DFT results

In7PAs6 in No. 146 was studied in PET-OMat-S (machine-learned potential), where its c44 equals 23.36 GPa, its polycrystalline Poisson's ratio ν (Hill average) equals 0.270, its Vickers hardness (empirical model) equals 4.031 GPa, its isotropic aggregate VP equals 4.030 km s⁻¹, its polycrystalline shear wave velocity equals 2.261 km s⁻¹ and its elastic Debye temperature θD equals 243.4 K.

Within PET-OMAD-S+D3(BJ) (machine-learned potential), HgGa2S4 in No. 111 is found to have a c44 of 28.30 GPa, a polycrystalline Poisson's ratio ν (Hill average) of 0.298, an isotropic aggregate VP of 3.984 km s⁻¹, a polycrystalline shear wave velocity of 2.138 km s⁻¹ and an elastic Debye temperature θD of 256.3 K.

In experiments on Ta (Im-3m), the C44 is 82 GPa (single crystal, 300 K), the Poisson's ratio is 0.342 (fiber), the longitudinal speed of sound is 4100 m/s (bcc), the transverse speed of sound is 2036 m/s (293 K) and the Debye temperature is 245 K (bcc, 298 K). Within DFT (PBE), bcc Ta is found to have a c44 of 76.38 GPa, a polycrystalline Poisson's ratio ν (Hill average) of 0.349, an isotropic aggregate VP of 4.141 km s⁻¹, a polycrystalline shear wave velocity of 1.992 km s⁻¹ and an elastic Debye temperature θD of 253.2 K.

In experiments on Al (Fm-3m), the C44 is 28 GPa (single crystal, 300 K), the Poisson's ratio is 0.34 (bulk), the longitudinal speed of sound is 6300 m/s (293 K), the transverse speed of sound is 3111 m/s (293 K) and the Debye temperature is 420 K (fcc, approximate). Within r2SCAN+D4, fcc Al is found to have a c44 of 53.57 GPa, a polycrystalline Poisson's ratio ν (Hill average) of 0.284, an isotropic aggregate VP of 7.506 km s⁻¹, a polycrystalline shear wave velocity of 4.120 km s⁻¹ and an elastic Debye temperature θD of 546.3 K.

FeCo2PdNi4 in No. 115 was studied in EAM (force field), where its c44 equals 100.2 GPa, its polycrystalline Poisson's ratio ν (Hill average) equals 0.330, its isotropic aggregate VP equals 5.145 km s⁻¹, its polycrystalline shear wave velocity equals 2.592 km s⁻¹ and its elastic Debye temperature θD equals 382.1 K.

Measurements on W (Im-3m) find a C44 of 160.7 GPa (single crystal, 300 K, adiabatic), a Poisson's ratio of 0.28 (wire), a longitudinal speed of sound of 5221 m/s, or 5.221 km/s (293 K), a transverse speed of sound of 2.89 km/s (polycrystal, 295 K) and a Debye temperature of 384 K (from elastic constants, T to 0 K). bcc W was studied in DFT (PBEsol), where its c44 equals 152.3 GPa, its polycrystalline Poisson's ratio ν (Hill average) equals 0.289, its isotropic aggregate VP equals 5.246 km s⁻¹, its polycrystalline shear wave velocity equals 2.855 km s⁻¹ and its elastic Debye temperature θD equals 378.7 K.

Fe2Te3 in P-31c was studied in PET-OMat-S (machine-learned potential), where its c44 equals 44.17 GPa, its polycrystalline Poisson's ratio ν (Hill average) equals 0.277, its isotropic aggregate VP equals 3.962 km s⁻¹, its polycrystalline shear wave velocity equals 2.201 km s⁻¹ and its elastic Debye temperature θD equals 266.4 K.

ZrAgSiAs in No. 129 was studied in SevenNet-l3i5 (machine-learned potential), where its c44 equals 35.78 GPa.

ZnSnPAs in P3m1 was studied in DFT-LDA, where its c44 equals 23.31 GPa.

Within PET-MAD-S 1.6 (machine-learned potential), In6GaN2As5 in No. 160 is found to have a c44 of 25.42 GPa, a polycrystalline Poisson's ratio ν (Hill average) of 0.313, a Vickers hardness (empirical model) of 4.451 GPa, an isotropic aggregate VP of 4.307 km s⁻¹, a polycrystalline shear wave velocity of 2.247 km s⁻¹ and an elastic Debye temperature θD of 261.0 K.

LaMnZn2 in No. 123 was studied in SevenNet-l3i5 (machine-learned potential), where its c44 equals 42.76 GPa.

Within PET-OMAD-S+D3(BJ) (machine-learned potential), Mg3Se2Te in No. 186 is found to have a c44 of 10.81 GPa, a polycrystalline Poisson's ratio ν (Hill average) of 0.382, an isotropic aggregate VP of 4.074 km s⁻¹, a polycrystalline shear wave velocity of 1.780 km s⁻¹ and an elastic Debye temperature θD of 198.6 K.

In2AsSb in P-4m2 was studied in DFT (PBEsol) (remark: doubtful), where its c44 equals 28.97 GPa, its polycrystalline Poisson's ratio ν (Hill average) equals 0.313, its Vickers hardness (empirical model) equals 3.209 GPa, its isotropic aggregate VP equals 3.702 km s⁻¹, its polycrystalline shear wave velocity equals 1.932 km s⁻¹ and its elastic Debye temperature θD equals 204.7 K.

InGaAl2O6 in No. 146 was studied in MACE-MPA-0 (machine-learned potential), where its c44 equals 85.74 GPa, its polycrystalline Poisson's ratio ν (Hill average) equals 0.291, its isotropic aggregate VP equals 7.628 km s⁻¹, its polycrystalline shear wave velocity equals 4.140 km s⁻¹ and its elastic Debye temperature θD equals 637.3 K.

Within MACE-MPA-0 (machine-learned potential), YLuO3 in P3m1 is found to have a c44 of 83.51 GPa, a polycrystalline Poisson's ratio ν (Hill average) of 0.357, an isotropic aggregate VP of 5.315 km s⁻¹, a polycrystalline shear wave velocity of 2.506 km s⁻¹ and an elastic Debye temperature θD of 354.6 K.

LiCuH2 in P4/mmm was studied in PET-MAD-S 1.6 (machine-learned potential), where its c44 equals 66.35 GPa.

Within PET-OMat-S (machine-learned potential), MgCoO2 in R3m (remark: not the ground state) is found to have a c44 of 35.98 GPa, a polycrystalline Poisson's ratio ν (Hill average) of 0.338, an isotropic aggregate VP of 6.696 km s⁻¹, a polycrystalline shear wave velocity of 3.313 km s⁻¹ and an elastic Debye temperature θD of 479.8 K.

BaIn2 in No. 129 was studied in RPBE (remark: doubtful), where its c44 equals 11.37 GPa, its polycrystalline Poisson's ratio ν (Hill average) equals 0.263, its isotropic aggregate VP equals 2.897 km s⁻¹, its polycrystalline shear wave velocity equals 1.643 km s⁻¹ and its elastic Debye temperature θD equals 163.2 K.

Within DFT (PBEsol), ScSe in No. 225 (at the lattice parameters of ScS) is found to have a c44 of 25.60 GPa.

Within MEAM (force field), CoAl3 in No. 187 is found to have a c44 of 45.27 GPa, a polycrystalline Poisson's ratio ν (Hill average) of 0.350, an isotropic aggregate VP of 6.397 km s⁻¹, a polycrystalline shear wave velocity of 3.071 km s⁻¹ and an elastic Debye temperature θD of 418.3 K.

Within SevenNet-0 (machine-learned potential), CsKNO8Br in No. 119 is found to have a c44 of 3.92 GPa.

Within PET-MAD-S 1.6 (machine-learned potential), Zn6S3Se2Te in P3m1 is found to have a c44 of 25.52 GPa.

InBNP in No. 156 was studied in MACE-MPA-0 (machine-learned potential), where its c44 equals 27.49 GPa, its polycrystalline Poisson's ratio ν (Hill average) equals 0.283, its isotropic aggregate VP equals 5.065 km s⁻¹, its polycrystalline shear wave velocity equals 2.784 km s⁻¹ and its elastic Debye temperature θD equals 381.5 K.

Within PET-OMat-S (machine-learned potential), Pb2GeSi in R3m is found to have a c44 of 22.25 GPa.

Co2Ni2GeSi in No. 187 was studied in MACE-MPA-0 (machine-learned potential), where its c44 equals 55.44 GPa.

Within SevenNet-0+D3(BJ) (machine-learned potential), Y2InGaO6 in No. 187 is found to have a c44 of 72.63 GPa.

Experiment gives InSb (F-43m) a Poisson's ratio of 0.298 (isotropic average of measured elastic constants), a Knoop hardness of 220 kgf/mm² (25 g load, orientation-dependent), a longitudinal speed of sound of 3.7 km/s, a transverse speed of sound of 1.91 km/s (293 K) and a Debye temperature of 206 K (calorimetric). wurtzite InSb in No. 186 was studied in DFT (PBE), where its c44 equals 15.43 GPa, its polycrystalline Poisson's ratio ν (Hill average) equals 0.281, its Vickers hardness (empirical model) equals 2.825 GPa, its isotropic aggregate VP equals 3.378 km s⁻¹, its polycrystalline shear wave velocity equals 1.865 km s⁻¹ and its elastic Debye temperature θD equals 186.5 K.

Experiment gives TiN (Fm-3m) a C44 of 163 GPa (cubic), a Poisson's ratio of 0.19 (cubic), a longitudinal speed of sound of 9.4 km/s (Brillouin scattering), a transverse speed of sound of 5.72 km/s (Brillouin scattering) and a Debye temperature of 636 K (B1, calorimetric, computed per mole of metal atoms, not per mole of all atoms, low-temperature specific heat). Within DFT (PBE), osbornite (TiN) is found to have a c44 of 161.8 GPa, a polycrystalline Poisson's ratio ν (Hill average) of 0.229, an isotropic aggregate VP of 9.927 km s⁻¹, a polycrystalline shear wave velocity of 5.883 km s⁻¹ and an elastic Debye temperature θD of 912.6 K.

Ra2SrP2O8 in No. 166 was studied in PET-MAD-S 1.6 (machine-learned potential), where its c44 equals 26.65 GPa, its polycrystalline Poisson's ratio ν (Hill average) equals 0.353, its isotropic aggregate VP equals 4.048 km s⁻¹, its polycrystalline shear wave velocity equals 1.932 km s⁻¹ and its elastic Debye temperature θD equals 261.1 K.

LaInAs in No. 109 was studied in PET-OMat-S (machine-learned potential), where its c44 equals 15.65 GPa.

Experimentally, Sn (tetragonal, I41/amd) has a Poisson's ratio of 0.33 (298 K). Sn in Fm-3m was studied in rev-vdW-DF2, where its c44 equals 14.28 GPa and its polycrystalline Poisson's ratio ν (Hill average) equals 0.440.

Bi6Te5Se in No. 156 was studied in PET-OMAD-S+D3(BJ) (machine-learned potential), where its c44 equals 39.23 GPa.